| Compound | Space group | Case | Method | Remark | Result | measured |
|---|---|---|---|---|---|---|
| ordered Mo0.5W0.5Co2 | F-43m | neutral Mo antisite on the Co site, pure-element reservoirs, 24-atom supercell | PBEsol | - | formation energy 0.8 eV | - |
| MgSnCTe | R3m | - | PET-OMat-S (machine-learned potential) | - | elastic constant C44 14.73 GPa | - |
| ZrGe3O8 | Immm | Bi substituting for Ge (site 2 of 2), 1 in 6 | PBEsol | - | substitution energy 3.3 eV | - |
| GeSc2S4 | I-4m2 | - | PBE | doubtful: it includes the strain energy of another functional's geometry | formation energy -1.3 eV/atom | - |
| ordered Sn0.25Si0.75 | P2/m | (100) facet, H-passivated thin film, t = 22.8 Å | HSE06@PBE | - | calculated smallest direct gap 0.927 eV | - |
| Ag3AsO4 (silver arsenate) | P-43n | - | TPSS | - | calculated band gap 0.0 eV | band gap = 1.6 eV (powder) |
| ordered Sc0.5In0.25Al0.25N | P2/m | neutral In vacancy defect, 32-atom simulation cell | r²SCAN | doubtful: the moment doesn't fit the electron count, so bands are partly filled on this k-mesh | net spin moment of the cell 1.449 μB; largest spin moment on one atom 0.150 μB | - |
| LiFeP | P4/nmm | As substituting for P, 1 in 8 | LDA | doubtful: it includes the strain energy of another functional's geometry | substitution energy 0.8 eV | - |
| AlGaMgO4 | R3m | (11-20) facet, 6.3-Å-thick slab | PBEsol | - | mean distance to the nearest neighbour 1.855 Å; distance between the film's outermost nuclei 5.439 Å; shortest distance between two atoms 1.783 Å | - |
| Sc4SnO8 | C2/m | neutral O vacancy (next to 2 Sc and 1 Sn), 26-atom cell, from the pure elements | PBE | - | formation energy 4.0 eV | - |
| GeSiO4 | Cmmm | - | SevenNet-0 (machine-learned potential) | - | volume 9 Å³/atom | - |
| WSiC2 | P3m1 | Ta substituting for W (site 1 of 2), 1 in 8 | SevenNet-l3i5 (machine-learned potential) | - | substitution energy -0.7 eV | - |
| Au2BrCl | I-4m2 | - | LDA | - | mean electron effective mass 0.12 m_e | - |
| IrPtGeSi | Pmn21 | (100) facet, 7.2-Å-thick slab | PW91 | doubtful: it includes the strain energy of another functional's geometry | surface energy 1.8 J/m2 | - |
| In6Al | C2/m | - | PBE | - | formation energy 0.1 eV/atom | - |
| CoPd2Ni | Pmm2 | (110) facet, 6.4-Å-thick slab | r²SCAN | - | work function 4.9 eV | - |